Simulation summary

GeHf$_{5}$N$_{8}$ [No. 6] by HSE06@PBE → computed widest gap near the Fermi level 2.422 eV, computed gap between filled and empty levels 2.422 eV
Mg$_{6}$ZnO$_{7}$ [No. 12] by HSE06 → computed widest gap near the Fermi level 5.641 eV, computed gap between filled and empty levels 5.641 eV
GaAlAs2 [P1], neutral Ga vacancy (site 3 of 3), 36-atom cell by HSEsol → computed widest gap near the Fermi level 1.462 eV, computed gap between filled and empty levels 0.000 eV
BP (boron phosphide) [No. 119], biaxially strained by +1.5% in the (001) plane by PBEsol → computed widest gap near the Fermi level 0.876 eV, computed gap between filled and empty levels 0.876 eV [measured: unstrained BP (adamantine, F-43m): band gap = 2.0 eV (300 K)]
ordered In$_{0.5}$Ga$_{1.5}$O$_{3}$ [No. 8] by PBEsol+D3 → computed widest gap near the Fermi level 1.165 eV, computed gap between filled and empty levels 1.165 eV [measured: In0.5Ga1.5O3 (alloy): band gap = 4.55 eV (PLD film)]
CdSeO$_{3}$ (cadmium selenite) [No. 62] by PBE+D3(BJ) → computed widest gap near the Fermi level 3.292 eV, computed gap between filled and empty levels 3.292 eV
ScAl$_{3}$O$_{6}$ [No. 146], Sc-site Ca, 1 in every 4 substituted by HSE06 → computed widest gap near the Fermi level 6.410 eV, computed gap between filled and empty levels 0.000 eV, net spin moment of the cell 1 μB, largest spin moment on one atom 0.146 μB
Ga2AlP2As [Cm], neutral P-on-As antisite, 36-atom cell by PBEsol → computed widest gap near the Fermi level 1.386 eV, computed gap between filled and empty levels 1.386 eV
MgCd$_{2}$ZnTe$_{4}$ [No. 1], neutral Cd-on-Mg antisite, calculated in a cell of 32 atoms by PBE0@PBE → computed widest gap near the Fermi level 2.381 eV, computed gap between filled and empty levels 2.381 eV
TlInN$_{2}$ [No. 156], neutral In-on-Tl antisite (site 2 of 2), calculated in a cell of 32 atoms by B3LYP → computed widest gap near the Fermi level 0.650 eV, computed gap between filled and empty levels 0.650 eV
ordered PbTe$_{0.5}$S$_{0.5}$ [No. 166] by PBEsol → computed widest gap near the Fermi level 0.406 eV, computed gap between filled and empty levels 0.406 eV
ordered Mg$_{0.25}$Zn$_{0.75}$O [No. 156] by PBE → computed widest gap near the Fermi level 1.138 eV, computed gap between filled and empty levels 1.138 eV [measured: Mg0.25Zn0.75O (alloy, wurtzite, P63mc): band gap = 3.8 eV (film, 300 K, optical absorption)]
MgZnO2 [Cm], under +3% of biaxial strain in the (11-20) plane by HSE06@PBE → computed widest gap near the Fermi level 3.325 eV, computed gap between filled and empty levels 3.325 eV [measured: Mg0.5Zn0.5O (alloy): band gap = 4.5 eV (film, metastable solid solution)]
KNbF$_{6}$ (potassium hexafluoroniobate) [No. 132], Nb-site Mo, 1 in every 4 substituted by HSE06@PBE → computed widest gap near the Fermi level 4.286 eV, computed gap between filled and empty levels 2.216 eV, net spin moment of the cell 1 μB, largest spin moment on one atom 0.819 μB
ZnPtF$_{6}$ [No. 148], Zn-site Sb, 1 in every 4 substituted by PBE+U (remark: doubtful) → computed widest gap near the Fermi level 1.314 eV
wurtzite gallium(III) nitride by PBE+D3(BJ) → computed widest gap near the Fermi level 2.010 eV, computed gap between filled and empty levels 2.010 eV [measured: band gap = 3.4 eV (bulk)]
rhombohedral BaTiO3 [R3m], La substituting for Ba, under -1% of biaxial strain in the (0001) plane, 1 in 7 by PBE → computed widest gap near the Fermi level 2.061 eV, computed gap between filled and empty levels 0.000 eV [measured: undoped BaTiO3 (tetragonal, P4mm): band gap = 3.3 eV]
C (carbon) [No. 166], biaxially strained by +0.5% in the (111) plane by PBE0 → computed widest gap near the Fermi level 6.110 eV, computed gap between filled and empty levels 6.110 eV [measured: C (diamond, Fd-3m): band gap = 5.47 eV (undoped)]
Na$_{2}$PdC$_{2}$ [No. 164] by r2SCAN → computed widest gap near the Fermi level 0.906 eV, computed gap between filled and empty levels 0.906 eV [measured: smallest direct gap = 2.09 eV (powder, diffuse reflectance)]
HInO$_{2}$ [No. 31] by PBEsol0 → computed widest gap near the Fermi level 3.911 eV, computed gap between filled and empty levels 3.911 eV [measured: optical gap = 3.7 eV (at an unstated temperature, by diffuse reflectance, on a powder)]
ordered Hf$_{0.25}$Zr$_{0.75}$O$_{2}$ [No. 38] by PBE → computed widest gap near the Fermi level 4.206 eV, computed gap between filled and empty levels 4.206 eV
WSSe, sheet by HSE06 → computed widest gap near the Fermi level 2.296 eV, computed gap between filled and empty levels 2.296 eV
ordered Ga$_{1.5}$Al$_{0.5}$O$_{3}$ [No. 8] by HSE06@PBE → computed widest gap near the Fermi level 4.201 eV, computed gap between filled and empty levels 4.201 eV [measured: Ga1.5Al0.5O3 (alloy, monoclinic beta, C2/m): band gap = 5.15 eV (film, XPS energy loss onset)]
ordered Ge$_{0.625}$Si$_{0.375}$ [No. 1] by HSE06 → computed widest gap near the Fermi level 1.109 eV, computed gap between filled and empty levels 1.109 eV
SnGeSiN$_{4}$ [No. 11], neutral Si-on-Ge antisite, calculated in a cell of 28 atoms by HSE06 → computed widest gap near the Fermi level 3.376 eV, computed gap between filled and empty levels 3.376 eV
CdZn4S4Se [Cm], neutral S vacancy (site 1 of 4), 30-atom cell by LDA → computed widest gap near the Fermi level 0.907 eV, computed gap between filled and empty levels 0.907 eV
HgAl$_{2}$S$_{4}$ [No. 141], Hg-site In, 1 in every 4 substituted by PBE (remark: doubtful) → computed widest gap near the Fermi level 1.118 eV
ordered Mg$_{0.8}$Cd$_{0.2}$Se [No. 8], neutral Mg-site vacancy (site 3 of 4), calculated in a cell of 30 atoms by PBE0 → computed widest gap near the Fermi level 2.314 eV, computed gap between filled and empty levels 0.627 eV, net spin moment of the cell 2 μB, largest spin moment on one atom 0.305 μB
ordered Hf$_{0.5}$Ti$_{0.5}$O$_{2}$ [No. 26], neutral Cu interstitial, calculated in a cell of 24 atoms by PBE0 (remark: doubtful: the run may have ended in a false, metastable or unconverged electronic or spin state) → computed widest gap near the Fermi level 2.492 eV, computed gap between filled and empty levels 0.000 eV, net spin moment of the cell 0.001 μB, largest spin moment on one atom 0.005 μB [measured: Hf0.5Ti0.5O2 (orthorhombic, Pbcn): optical gap = 3.42 eV (film, as deposited, indirect allowed transition, XPS Hf:Ti 0.48:0.52, optical absorption)]
Cd2Zn3S3Te2 [R3m], In substituting for Cd (next to 1 S and 3 Te), 16.7% In by r2SCAN → computed widest gap near the Fermi level 0.428 eV, computed gap between filled and empty levels 0.000 eV
NbSbO$_{5}$ [No. 9], neutral O-site vacancy (next to 1 Nb and 1 Sb), calculated in a cell of 28 atoms by PBE0@PBE → computed widest gap near the Fermi level 3.556 eV, computed gap between filled and empty levels 3.556 eV
ordered In$_{0.5}$Ga$_{0.5}$P [No. 8] by PBE0@PBE → computed widest gap near the Fermi level 1.806 eV, computed gap between filled and empty levels 1.806 eV [measured: In0.5Ga0.5P (phase not stated): band gap = 1.8 eV]